Calculated properties

Q: What does hybrid DFT (HSE06) give for ScInN2 [P4/mmm]?
A: The theoretical smallest direct gap is 1.869 eV.

Task: estimate the GW (G0W0 from PBE) result for wurtzite GeC [P63mc] ((0001) biaxial strain, ε = +2%).
Answer: theoretical smallest direct gap 3.220 eV

Task: estimate the DFT (r2SCAN) result for NaCl-type CaTe.
Answer: theoretical smallest direct gap 3.078 eV

When BP (F-43m) is measured, the smallest direct gap is 4.25 eV (film, photo- and electroreflectance).
Task: estimate the hybrid DFT (HSE06) result for c-BP.
Answer: theoretical smallest direct gap 4.374 eV

Q: What does HSE06@PBE give for trigonal CaZn2P2 [P-3m1] ([0001] axis strained uniaxially by -2%)?
A: The theoretical smallest direct gap is 1.706 eV.

Q: What does PBE0@PBE give for rhombohedral SrCAs2 [R-3m]?
A: The theoretical smallest direct gap is 1.924 eV.

When BeSe (F-43m) is measured, the smallest direct gap is 5.5 eV (zincblende, direct gap at zone centre).
Task: estimate the DFT (PBEsol) result for zinc-blende BeSe [F-43m].
Answer: theoretical smallest direct gap 4.288 eV

In the lab, In0.5Ga0.5N (alloy, wurtzite, P63mc) shows a band gap of 1.75 eV (film, 295 K, optical absorption).
Task: estimate the DFT (PBEsol) result for rhombohedral InGaN2 [R-3m] ((0001) biaxial strain, ε = -3%).
Answer: theoretical smallest direct gap 0.769 eV

Measurements on unstrained SrTe (Fm-3m) find a smallest direct gap of 3.6 eV (optical spectroscopy).
Q: What does GW (G0W0 from PBE) give for rock-salt SrTe [Fm-3m] (+0.8% biaxial strain in the (001) plane)?
A: The theoretical smallest direct gap is 3.619 eV.

Task: estimate the HSE06@PBE result for B2NP [I-42d] (+1.5% biaxial strain in the (110) plane, other dimensions held).
Answer: theoretical smallest direct gap 3.315 eV

As measured, LiZnN (F-43m) at ambient pressure has a band gap of 1.91 eV (at an unstated temperature).
Task: estimate the DFT (PBEsol) result for half-Heusler LiZnN (P = 15 GPa).
Answer: theoretical smallest direct gap 1.143 eV

In experiments on unstrained NaBr (NaCl structure, Fm-3m), the band gap is 7.5 eV.
Q: What does GW (G0W0 from PBE) give for cubic NaBr [Fm-3m] (with the lattice vectors of NaCl)?
A: The theoretical smallest direct gap is 7.402 eV.